Computed values

LiTaO3 (space group Cmcm) was studied in PBE, where its volume equals 14.4 A^3/atom. As measured, LiTaO3 (R3c) has a volume of 10.57 Å³/atom (293 K, diffraction). HfTiN2 (space group P3m1) was studied in PBE, where its volume equals 10.7 A^3/atom. ScNbO4 (space group P-4m2) was studied in PBEsol, where its volume equals 10.4 A^3/atom. N-phase NaNbO3 was studied in PET-OMAD-S (machine-learned potential), where its volume equals 12.0 A^3/atom. Experimentally, it has a volume of 11.93 Å³/atom (84 K, diffraction).